* ScInAlN3 (P3m1): DFT-LDA average ε$_{∞}$ 8.385, mean long-wavelength refractive index 2.896, refractive index difference n$_{e}$ − n$_{o}$ 0.004
* ordered Al$_{0.5}$In$_{0.5}$N (R3m, rhombohedral): r²SCAN (remark: doubtful) average ε$_{∞}$ 5.747, mean long-wavelength refractive index 2.397
* rhombohedral LaAlO$_{3}$ (R$\bar{3}$c, rhombohedral): DFT-LDA average ε$_{∞}$ 4.742, mean long-wavelength refractive index 2.178, refractive index difference n$_{e}$ − n$_{o}$ -0.015; vs measured: electronic permittivity = 4.51 (perovskite, single crystal, FTIR reflectivity with factorized TO-LO fit), refractive index = 2 (at 1240 nm, spectroscopic ellipsometry)
* BiF$_{5}$ (I4/m, tetragonal): r2SCAN+D3(BJ) average ε$_{∞}$ 2.445, mean long-wavelength refractive index 1.564, refractive index difference n$_{e}$ − n$_{o}$ 0.035
* tetragonal perovskite SrHfO$_{3}$: GGA-PBE average ε$_{∞}$ 4.369, mean long-wavelength refractive index 2.090, refractive index difference n$_{e}$ − n$_{o}$ 0.029
* CsKPdBr$_{4}$ (Pmmm, orthorhombic): GGA-PBE average ε$_{∞}$ 2.888
* Sc$_{2}$AlGaO$_{6}$ (R3, rhombohedral): GGA-PBEsol average ε$_{∞}$ 4.414, mean long-wavelength refractive index 2.101, refractive index difference n$_{e}$ − n$_{o}$ -0.060
* Li$_{2}$Zn$_{3}$Te$_{4}$ (P$\bar{4}$3m, cubic): GGA-PBEsol average ε$_{∞}$ 7.899
* BaBiO$_{2}$Cl (Cmcm, orthorhombic): GGA-PBEsol average ε$_{∞}$ 4.306, mean long-wavelength refractive index 2.075
* bismuthinite (Bi2S3) (Pnma): r²SCAN average ε$_{∞}$ 10.95, mean long-wavelength refractive index 3.309; vs measured: electronic permittivity = 10.9 (orthorhombic)
* NaLiAg2Cl4 (Pmm2): GGA-PBEsol average ε$_{∞}$ 3.885, mean long-wavelength refractive index 1.971
* NaNbO3 (R3c): GGA-PBEsol average ε$_{∞}$ 5.418, mean long-wavelength refractive index 2.328, refractive index difference n$_{e}$ − n$_{o}$ -0.066
* LaLuO$_{3}$ (Imma, orthorhombic): GGA-PBEsol average ε$_{∞}$ 4.788, mean long-wavelength refractive index 2.188
* ordered AlP$_{0.25}$As$_{0.75}$ (Pmm2, orthorhombic): GGA-PBE average ε$_{∞}$ 9.202, mean long-wavelength refractive index 3.033
* Al$_{2}$In$_{2}$P$_{2}$AsSb (Pmm2, orthorhombic): GGA-PBEsol (remark: doubtful) average ε$_{∞}$ 11.56, mean long-wavelength refractive index 3.400
* MgCdZnO3 (P3m1): GGA-PBE (remark: doubtful) average ε$_{∞}$ 5.365, mean long-wavelength refractive index 2.316
* Na$_{3}$LiBr$_{2}$Cl$_{2}$ (Cmm2, orthorhombic): GGA-PBE average ε$_{∞}$ 2.290, mean long-wavelength refractive index 1.513
* Si$_{2}$GeN$_{4}$ (Imma, orthorhombic): GGA-PBE average ε$_{∞}$ 5.859
* B1 NaF: GGA-PBEsol average ε$_{∞}$ 1.884, mean long-wavelength refractive index 1.373, refractive index difference n$_{e}$ − n$_{o}$ 0.000; vs measured: electronic permittivity = 1.74 (rocksalt, long-wavelength electronic), refractive index = 1.326 (single crystal, visible)
* ordered Sc$_{0.5}$Al$_{0.5}$N (P$\bar{4}$m2, tetragonal): GGA-PBEsol average ε$_{∞}$ 5.989, mean long-wavelength refractive index 2.447, refractive index difference n$_{e}$ − n$_{o}$ 0.040
* ordered Hf$_{0.75}$Ti$_{0.25}$O$_{2}$ (P$\bar{4}$3m, cubic): GGA-PBE average ε$_{∞}$ 5.460
* ordered Cs$_{0.25}$K$_{0.75}$Cl (Pm$\bar{3}$m, cubic): GGA-PBE average ε$_{∞}$ 2.309, mean long-wavelength refractive index 1.520, refractive index difference n$_{e}$ − n$_{o}$ 0.000
* CdHgZn$_{2}$S$_{4}$ (Pm, monoclinic): GGA-PBEsol (remark: doubtful) average ε$_{∞}$ 7.291
* ScGa$_{2}$Al$_{3}$N$_{6}$ (Cm, monoclinic): GGA-PBEsol average ε$_{∞}$ 5.556, mean long-wavelength refractive index 2.357
* WTeMo2O12 (Cm): GGA-PBEsol (remark: doubtful) average ε$_{∞}$ 5.967, mean long-wavelength refractive index 2.443
* Ga3BP4 (P-43m): GGA-PBEsol (remark: doubtful) average ε$_{∞}$ 11.20, mean long-wavelength refractive index 3.346
* NaYSeS (Cm, monoclinic): GGA-PBEsol average ε$_{∞}$ 5.793, mean long-wavelength refractive index 2.407
* Sr$_{6}$AlGaN$_{6}$ (P$\bar{6}$, hexagonal): GGA-PBE (remark: doubtful) average ε$_{∞}$ 6.809, mean long-wavelength refractive index 2.609
* Ag2BrCl (P4/mmm): GGA-PBEsol average ε$_{∞}$ 5.960, mean long-wavelength refractive index 2.441
* Ge$_{2}$SnN$_{4}$ (Pm, monoclinic): GGA-PBEsol (remark: doubtful) average ε$_{∞}$ 5.885
* hexagonal GaN: GGA-PBEsol average ε$_{∞}$ 5.907, mean long-wavelength refractive index 2.430; vs measured: electronic permittivity = 5.35 (hexagonal, 298 K), refractive index = 2.3 (wurtzite, at 1550 nm)
* K$_{4}$AgAuSb$_{2}$ (C2/m, monoclinic): GGA-PBE (remark: doubtful) average ε$_{∞}$ 7.542, mean long-wavelength refractive index 2.746